Calculated properties

zinc-blende gallium antimonide | optB88-vdW | volume per atom: 29.8 Å³/atom
monoclinic NbPt2Se4STe (#8) | PBEsol | volume per atom: 21.2 Å³/atom
orthorhombic Y3Co3Sn (#63) | MACE-MPA-0 (machine-learned potential) | volume per atom: 20.1 Å³/atom
tetragonal YbScRh2Te2 (#115) | PBEsol | volume per atom: 21.0 Å³/atom
tetragonal Cr4Ga (#87) | PBEsol | volume per atom: 11.6 Å³/atom
monoclinic Pd4Cu3Sn2 (#12), (100) biaxial strain, ε = -1% | SevenNet-l3i5 (machine-learned potential) | volume per atom: 15.3 Å³/atom
hexagonal silicon disulfide (#182) | optB86b-vdW | volume per atom: 28.0 Å³/atom; vs measured: SiS2 (I-42d): volume 21.34 Å³/atom (diffraction)
hexagonal CaPtO3 (#186) | PET-OMAD-S (machine-learned potential) | volume per atom: 14.2 Å³/atom; vs measured: CaPtO3 (Cmcm): volume 11.40 Å³/atom (diffraction)
Pb3Hg2SSe4 (R3m) | PBEsol | volume per atom: 25.5 Å³/atom
orthorhombic ScPtAuCu (#47) | MS1 | volume per atom: 15.6 Å³/atom
trigonal BeCdHgS3 (#156) | LDA | volume per atom: 20.6 Å³/atom
trigonal Co2ScO6 (#162) | r²SCAN | volume per atom: 9.9 Å³/atom